higher manganese silicide Mn4Si7, uniaxial [001] strain of -1.6% | DFT (PBEsol) | V/N: 11.5 A^3/atom [lab value: unstrained Mn4Si7 (P-4c2): volume 12.12 Å³/atom (diffraction)]